First-principles data

Cu<sub>2</sub>ZrTe<sub>3</sub> in C2/m, No. 12 / r²SCAN / lattice parameter a 20.55 Å / b-axis length 4.092 Å / lattice parameter c 7.359 Å / mass density 6.535 g/cm3 / mean distance to the closest neighbouring atom 2.619 Å / lattice parameter β (conventional cell) 99.18 °
Mn<sub>5</sub>FeCo<sub>6</sub> in Cmmm, No. 65 / MEAM (force field) (remark: without LO-TO splitting) / highest Γ-point phonon frequency 286 cm-1
CaMgGa3 in I-4m2 / r2SCAN-L (remark: doubtful: it includes the strain energy of another functional's geometry) / formation enthalpy -0.41 eV per atom
Zr5TaGe4 in P4/m, Sb substituting for Ge, 1 in 12 / r²SCAN / density of states within about 0.4 eV of the Fermi energy 0.578 states/eV per atom
Ti<sub>3</sub>Ir<sub>2</sub>In<sub>3</sub> in P-62m, No. 189, (10-10) surface plane, d<sub>slab</sub> = 19.0 Å / r2SCAN+SOC (remark: doubtful: it includes the strain energy of another functional's geometry) / γ<sub>surf</sub> 1.89 J/m²
Au<sub>3</sub>SnSb<sub>2</sub> in Fmmm, No. 69 / optB88-vdW / density of states within about 0.4 eV of the Fermi energy 0.431 states/eV per atom
Cd<sub>3</sub>Hg<sub>2</sub>SeTe<sub>4</sub> in R3m, No. 160, (11-20) surface plane, d<sub>slab</sub> = 4.5 Å / r²SCAN / conduction band minimum below the vacuum level 3.52 eV
ZrPtGe in Pnma, No. 62 / GGA-PBEsol / cell volume per atom 16.8 Å3/atom [measured: volume = 16.91 Å³/atom (295 K, diffraction)]
IrB<sub>3</sub> in P-6m2, No. 187, (11-20) surface plane, d<sub>slab</sub> = 4.4 Å / HSE / density of states within about 0.2 eV of the Fermi energy 0.250 states/eV per atom
NaScP<sub>2</sub>S<sub>6</sub> in Fdd2, No. 43, magnesium at the scandium position, sublattice concentration 1/4 / r²SCAN / lattice parameter a 8.317 Å / b-axis length 11.21 Å / lattice parameter c 21.71 Å / average distance from the dopant site to its 6 nearest neighbors 2.599 Å / relative variation of the volume per atom -0.274 %
MnCoPt<sub>4</sub>Ni<sub>8</sub> in P-1, No. 2 / GGA-PBEsol / theoretical band gap 0.00 eV
Hf2N in P-3m1, (10-10) surface, 8.3 Å film / HSE / density of states within about 0.2 eV of the Fermi energy 0.836 states/eV per atom
Pb<sub>4</sub>S<sub>3</sub>Se in Pmmn, No. 59, (1 0 0) surface plane, d<sub>slab</sub> = 4.2 Å / HSE / theoretical band gap 2.30 eV
germanium dioxide in Pna2<sub>1</sub>, No. 33, neutral native oxygen interstitial, 24 atoms/cell / DD-RSH-CAM / theoretical width of the largest electronic gap close to E<sub>F</sub> 7.565 eV / theoretical energy gap between occupied and unoccupied states 7.565 eV [measured: undoped GeO2 (rutile, P42/mnm): band gap = 4.68 eV (10 K, optical absorption)]
Cs<sub>2</sub>NaVO<sub>4</sub> in P2<sub>1</sub>/m, No. 11, neutral cesium on the sodium site, pure-element reservoirs, 32-atom supercell / GGA-PBEsol / E<sub>form</sub> 0.74 eV
Sr<sub>2</sub>Pd in Pnma, No. 62, (0 0 1) surface plane, d<sub>slab</sub> = 4.8 Å / LDA (remark: doubtful: it includes the strain energy of another functional's geometry) / γ<sub>surf</sub> 0.55 J/m²
HfMo<sub>2</sub> in Fd-3m, No. 227, neutral hydrogen interstitial defect, hafnium-rich, 24 atoms/cell / PET-OMat-S (machine-learned potential) / E<sub>form</sub> -0.14 eV
AlSiS<sub>3</sub> in P-31m, No. 162 / Hartree-Fock / cell volume per atom 20.0 Å3/atom
monoclinic Mg3YScCo2 in C2/m / SevenNet-l3i5 (machine-learned potential) / cell volume per atom 20.7 Å3/atom
Be<sub>2</sub>Zr in P6/mmm, No. 191, (11-20) surface plane, d<sub>slab</sub> = 9.5 Å / HISS / WF 4.00 eV
USeO<sub>5</sub> in P2<sub>1</sub>/m, No. 11, nitrogen at the oxygen position (site 1 of 3), sublattice concentration 1/20 / r2SCAN+D3(BJ) / substitution energy 4.50 eV
Mn<sub>2</sub>CoNi in C2/m, No. 12 / GGA-PBEsol / formation enthalpy -0.03 eV per atom
ZrNi<sub>2</sub>Si in P6<sub>3</sub>/mmc, No. 194, (10-10) surface plane, d<sub>slab</sub> = 6.8 Å / r²SCAN / theoretical band gap 0.00 eV
Sr<sub>3</sub>MgIn in Cmcm, No. 63, (0 1 0) surface plane, d<sub>slab</sub> = 11.0 Å / GGA-PBEsol / density of states within about 0.2 eV of the Fermi energy 0.766 states/eV per atom
AgCu<sub>2</sub>SbS<sub>4</sub> in I-42m, No. 121 / HSE / theoretical width of the largest electronic gap close to E<sub>F</sub> 0.770 eV / theoretical energy gap between occupied and unoccupied states 0.717 eV
Sr<sub>4</sub>CaO<sub>5</sub> in I4/m, No. 87, (0 0 1) surface plane, d<sub>slab</sub> = 7.6 Å / r²SCAN / γ<sub>surf</sub> 0.64 J/m²
LaAuAlGa<sub>5</sub> in P4mm, No. 99 / GGA-PBEsol / density of states within about 0.4 eV of the Fermi energy 0.285 states/eV per atom / enthalpy of mixing ΔH<sub>mix</sub> from the P4/mmm end members LaAuGa<sub>6</sub> and LaAuAl<sub>6</sub> 26.18 meV per atom
zircon lutetium orthovanadate, (1 0 0) surface plane, d<sub>slab</sub> = 3.5 Å / HISS+SOC / theoretical lowest direct bandgap 5.852 eV [measured: bulk LuVO4 (I41/amd): band gap = 3.76 eV (optical absorption)]
Cu2In5GaP4S4 in I-42m / r²SCAN / mass density 4.672 g/cm3 / mean distance to the closest neighbouring atom 2.401 Å / lattice parameter a 5.704 Å / lattice parameter c 22.35 Å / average bond length from In to its 4 closest atoms 2.523 Å / average bond length from Ga to its 4 closest atoms 2.373 Å
Hf<sub>2</sub>ZrTiSe<sub>8</sub> in P2, No. 3, two-dimensional structure, 1L nanosheet / HSE06+D3 / cleavage energy 0.26 J/m²
W<sub>3</sub>S<sub>4</sub>Te<sub>2</sub> in Cm, No. 8, two-dimensional structure, 2 ML / rev-vdW-DF2 (remark: doubtful) / conduction band minimum below the vacuum level 3.20 eV
Hf<sub>6</sub>GeAs<sub>2</sub> in P-62m, No. 189, (10-10) surface plane, d<sub>slab</sub> = 18.7 Å / r²SCAN / WF 3.89 eV